1. monoclinic LaSiAs₃ (No. 4): the learned potential PET-MAD, at its own relaxed structure and not DFT's volume in a learned potential, at its own relaxed structure 24.44 Å³ per atom, formation energy in a learned potential, at its own relaxed structures -0.804 eV per atom, energy above rivals in a learned potential, at its own relaxed structures -11 meV per atom [experiment: LaSiAs3 (Pbca): volume = 23.89 Å³/atom (diffraction)]
2. CaNiSnN2 (P2/m): the learned potential PET-OMATPES, at its own relaxed structure and not DFT's volume in a learned potential, at its own relaxed structure 18.06 Å³ per atom, formation energy in a learned potential, at its own relaxed structures -0.206 eV per atom, energy above rivals in a learned potential, at its own relaxed structures 294 meV per atom
3. triclinic SrSb₂O₅ (No. 2): the learned potential PET-MAD, at its own relaxed structure and not DFT's volume in a learned potential, at its own relaxed structure 15.37 Å³ per atom, formation energy in a learned potential, at its own relaxed structures -1.965 eV per atom, energy above rivals in a learned potential, at its own relaxed structures 78 meV per atom
4. Ba2NiGe2P5 (P1): the learned potential PET-OMATPES, at its own relaxed structure and not DFT's volume in a learned potential, at its own relaxed structure 24.44 Å³ per atom, formation energy in a learned potential, at its own relaxed structures -0.556 eV per atom, energy above rivals in a learned potential, at its own relaxed structures 189 meV per atom
5. Sc2SbTe3 (P4/nmm): the learned potential PET-MAD, at its own relaxed structure and not DFT's volume in a learned potential, at its own relaxed structure 25.91 Å³ per atom, formation energy in a learned potential, at its own relaxed structures -1.003 eV per atom, energy above rivals in a learned potential, at its own relaxed structures 214 meV per atom
6. tetragonal zinc arsenide (No. 137): the learned potential PET-MAD, at its own relaxed structure and not DFT's volume in a learned potential, at its own relaxed structure 20.07 Å³ per atom, formation energy in a learned potential, at its own relaxed structures -0.221 eV per atom, energy above rivals in a learned potential, at its own relaxed structures 9 meV per atom [experiment: Zn3As2 (Pn-3m): volume = 19.61 Å³/atom (diffraction); Zn3As2 (phase not stated): formation enthalpy = -32.2 kcal/mol (298 K)]
7. monoclinic BaSrCu₂S₃ (No. 12): the learned potential PET-MAD, at its own relaxed structure and not DFT's volume in a learned potential, at its own relaxed structure 23.40 Å³ per atom, formation energy in a learned potential, at its own relaxed structures -1.434 eV per atom, energy above rivals in a learned potential, at its own relaxed structures 89 meV per atom
8. SrLaMo (I4/mmm): the learned potential PET-MAD, at its own relaxed structure and not DFT's volume in a learned potential, at its own relaxed structure 35.93 Å³ per atom, formation energy in a learned potential, at its own relaxed structures 0.065 eV per atom, energy above rivals in a learned potential, at its own relaxed structures 65 meV per atom
9. rhombohedral zinc cyanamide (No. 166): the learned potential PET-MAD, at its own relaxed structure and not DFT's volume in a learned potential, at its own relaxed structure 10.55 Å³ per atom, formation energy in a learned potential, at its own relaxed structures -0.113 eV per atom, energy above rivals in a learned potential, at its own relaxed structures 49 meV per atom [experiment: ZnCN2 (I-42d): volume = 13.16 Å³/atom (293 K, diffraction)]
10. orthorhombic CeCo₂PN (No. 63): the learned potential PET-OMATPES, at its own relaxed structure and not DFT's volume in a learned potential, at its own relaxed structure 12.61 Å³ per atom, formation energy in a learned potential, at its own relaxed structures -0.988 eV per atom, energy above rivals in a learned potential, at its own relaxed structures 49 meV per atom
11. hexagonal In₂W₃O₈ (No. 186): the learned potential PET-MAD, at its own relaxed structure and not DFT's volume in a learned potential, at its own relaxed structure 12.10 Å³ per atom, formation energy in a learned potential, at its own relaxed structures -1.815 eV per atom, energy above rivals in a learned potential, at its own relaxed structures 127 meV per atom
12. tetragonal zinc diarsenide (No. 141): the learned potential PET-MAD, at its own relaxed structure and not DFT's volume in a learned potential, at its own relaxed structure 22.66 Å³ per atom, formation energy in a learned potential, at its own relaxed structures -0.188 eV per atom, energy above rivals in a learned potential, at its own relaxed structures 33 meV per atom [experiment: ZnAs2 (P21/c): volume = 23.29 Å³/atom (diffraction), formation enthalpy = -73.61 kJ/mol (emf of a molten-salt cell)]
13. trigonal BiAl₃Te₆ (No. 163): the learned potential PET-MAD, at its own relaxed structure and not DFT's volume in a learned potential, at its own relaxed structure 45.23 Å³ per atom, formation energy in a learned potential, at its own relaxed structures -0.503 eV per atom, energy above rivals in a learned potential, at its own relaxed structures 3 meV per atom
14. triclinic La₂SbO₅ (No. 1): the learned potential PET-MAD, at its own relaxed structure and not DFT's volume in a learned potential, at its own relaxed structure 15.57 Å³ per atom, formation energy in a learned potential, at its own relaxed structures -2.836 eV per atom, energy above rivals in a learned potential, at its own relaxed structures 159 meV per atom
15. monoclinic Mn₄Si₇ (No. 12): the learned potential PET-OMATPES, at its own relaxed structure and not DFT's volume in a learned potential, at its own relaxed structure 11.62 Å³ per atom, formation energy in a learned potential, at its own relaxed structures -0.274 eV per atom, energy above rivals in a learned potential, at its own relaxed structures 9 meV per atom [experiment: Mn4Si7 (P-4c2): volume = 12.16 Å³/atom (diffraction), formation enthalpy = -308.5 kJ/mol (298 K)]
16. monoclinic Ba₂Zn₃Se₅ (No. 8): the learned potential PET-MAD, at its own relaxed structure and not DFT's volume in a learned potential, at its own relaxed structure 26.90 Å³ per atom, formation energy in a learned potential, at its own relaxed structures -1.417 eV per atom, energy above rivals in a learned potential, at its own relaxed structures 80 meV per atom